DFT results

MnZn4S5 (P63mc) was studied in SevenNet-0 (machine-learned potential), where its bulk modulus equals 65 GPa. Within MACE-MPA-0+D3(BJ) (machine-learned potential), ZrGeO$_{4}$ (I4$_{1}$/a) is found to have a volume of 10.7 Å³ per atom. When it is measured, the volume is 10.41 Å³/atom (diffraction). Within DFT (PBE), Cs$_{2}$CrCl$_{4}$ (I4/mmm) (+1% biaxial strain in the (001) plane) is found to have a density of states at the Fermi level of 0.127 states/eV per atom, a spin polarisation near the Fermi level of 100 %, a largest spin moment on one atom of 4.130 μB, an energy relative to the unstrained cell of 0.661 meV/atom and a mean in-plane stress, positive in tension of 0.372 GPa. Mg$_{2}$SnSiN$_{4}$ (I$\bar{4}$) (+1% biaxial strain in the (001) plane) was studied in vdW-DF-C09, where its calculated band gap equals 2.22 eV. Within DFT (PBEsol), SrZnO2 (P4/mmm) is found to have a formation energy of -1.82 eV per atom. Within WC, ordered Ta$_{0.75}$Nb$_{0.25}$Ir$_{2}$ (P3m1) is found to have a density of states within about 0.4 eV of the Fermi level of 0.876 states/eV per atom. Within r2SCAN+rVV10, ordered Hf$_{0.25}$Ti$_{0.75}$Si$_{2}$ (Amm2) (+2.25% shear strain between [100] and [010]) is found to have a density of states within about 0.4 eV of the Fermi level of 0.260 states/eV per atom. Within PET-OMat-S (machine-learned potential), ReTe$_{2}$ (P6$_{3}$/mmc) (remark: doubtful: it includes the strain energy of another functional's geometry) is found to have a formation energy of 0.17 eV per atom. Al$_{3}$PAs$_{2}$ (Cm) was studied in mBJ (remark: doubtful), where its mean electron effective mass equals 0.35 electron masses. Within DFT (PBE), NaLuTi$_{2}$O$_{6}$ (Amm2) is found to have a longest distance from Na to its first shell of neighbours of 2.746 Å. Within DFT (LDA), TiMoSe$_{2}$Te$_{2}$ (Pm) (at 1 GPa) is found to have a density of states within about 0.4 eV of the Fermi level of 0.617 states/eV per atom. Within DFT (PBE), HfTi3O8 (C222) (+1.2% uniaxial strain along [010]) (remark: doubtful) is found to have a hole mass (harmonic mean over directions) of 2.641 m_e. Within DFT (PBEsol), ZrSn$_{3}$O$_{8}$ (I$\bar{4}$2m) is found to have a volume of 11.4 Å³ per atom. HfSi4C5 (I-4m2) was studied in DFT (PBEsol), where its density equals 5.142 g/cm³, its mean distance to the nearest neighbour equals 1.923 Å, its lattice constant a equals 3.161 Å and its mean distance from the Hf site to its 4 nearest neighbours equals 2.114 Å. MnSe (P6$_{3}$/mmc) (+3.6% biaxial strain in the (11-20) plane) was studied in RPBE (remark: not the ground state), where its net magnetic moment equals 2.08 μB per atom. Within SevenNet-l3i5 (machine-learned potential), Na$_{2}$TeO$_{4}$ (Fddd) is found to have a formation energy of -1.36 eV per atom. In the lab, Na2TeO4 (phase not stated) shows a formation enthalpy of -313 kcal/mol (298 K).